CaNaRb2F6 in Fm-3m | GGA-PBEsol (remark: without LO-TO splitting) | top optical phonon: 399 cm⁻¹
Al2CuAgSe4 in I-42m | BEEF-vdW (remark: without LO-TO splitting) | top optical phonon: 372 cm⁻¹
CdZnSi2As4 in I-4, +2% biaxial strain in the (100) plane | PBE0 (remark: without LO-TO splitting) | top optical phonon: 393 cm⁻¹
In2AgAuCo in P3m1 | MACE-MPA-0 (machine-learned potential) (remark: without LO-TO splitting) | top optical phonon: 183 cm⁻¹
reidite (zirconium silicate) in I4_1/a | r²SCAN (remark: without LO-TO splitting) | top optical phonon: 890 cm⁻¹ [experiment: highest zone-centre phonon 887 cm⁻¹ (298 K, Raman)]
ordered Hg0.25Zn0.5Cd0.25S0.25Se0.75 in Cm | HSE06 (remark: without LO-TO splitting) | top optical phonon: 269 cm⁻¹
SnCu2Br6 in R-3, external pressure of 2 GPa | HSE06+D3 (remark: without LO-TO splitting) | top optical phonon: 219 cm⁻¹
L12 Ru3Nb in Pm-3m, +2% strain along the [001] axis, no transverse cell relaxation | GGA-PBEsol (remark: without LO-TO splitting) | top optical phonon: 200 cm⁻¹
calcium zinc oxysulfide in P6_3mc, uniaxial strain ε = +1.5% along [11-20] | r2SCAN+D3(BJ) (remark: without LO-TO splitting) | top optical phonon: 626 cm⁻¹
zircon-type lutetium orthovanadate, (001) biaxial strain, ε∥ = +2.4%, ε⊥ = 0 | r²SCAN (remark: without LO-TO splitting) | top optical phonon: 886 cm⁻¹ [experiment: unstrained LuVO4 (I41/amd): highest zone-centre phonon 900 cm⁻¹ (single crystal, polarized micro-Raman spectroscopy)]
Ca2C in Fm-3m | PET-OMat-S (machine-learned potential) (remark: without LO-TO splitting) | top optical phonon: 277 cm⁻¹
LiNa2S3 in Cm | GGA-PBEsol (remark: without LO-TO splitting) | top optical phonon: 454 cm⁻¹
PbNiRhCd in F-43m | LDA (remark: without LO-TO splitting) | top optical phonon: 173 cm⁻¹
ordered TlAuSe1.5S0.5 in Amm2 | MACE-MPA-0 (machine-learned potential) (remark: without LO-TO splitting) | top optical phonon: 291 cm⁻¹
AlB4N5 in I-4 | GFN1-xTB (tight binding) (remark: without LO-TO splitting) | top optical phonon: 936 cm⁻¹
chromium dioxide in Fm-3m, in the WO2 lattice | GGA-PBEsol (remark: without LO-TO splitting) | top optical phonon: 480 cm⁻¹ [experiment: unstrained CrO2 (P42/mnm): highest zone-centre phonon 682 cm⁻¹ (polarized Raman spectroscopy)]
delafossite silver aluminate in R-3m, [0001]–[11-20] shear strain: +1.5% | r²SCAN (remark: without LO-TO splitting) | top optical phonon: 712 cm⁻¹ [experiment: unstrained AgAlO2 (3-layer polytype, R-3m): highest zone-centre phonon 711 cm⁻¹ (powder, Raman)]
ordered In1.5Al0.5S3 in Cm | rVV10 (remark: without LO-TO splitting) | top optical phonon: 509 cm⁻¹
Ag3CoC6N6 in P-31m | GGA-PBEsol (remark: without LO-TO splitting) | top optical phonon: 2257 cm⁻¹ [experiment: highest zone-centre phonon 2205 cm⁻¹ (80 K, Raman spectroscopy)]
Cu2Ni6C in Fm-3m | HSE06 (remark: without LO-TO splitting) | top optical phonon: 652 cm⁻¹
SnInRbBr6 in P312 | MACE-MPA-0 (machine-learned potential) (remark: without LO-TO splitting) | top optical phonon: 170 cm⁻¹
Ge2Si in I4/mcm | GGA-PBEsol (remark: without LO-TO splitting) | top optical phonon: 270 cm⁻¹
InRuSc2 in P4/mmm, external pressure of 6 GPa | GGA-PBEsol (remark: without LO-TO splitting) | top optical phonon: 313 cm⁻¹
Sn2SiGe5 in Cm, +3% biaxial strain in the (001) plane, other dimensions held | GFN1-xTB (tight binding) (remark: without LO-TO splitting) | top optical phonon: 309 cm⁻¹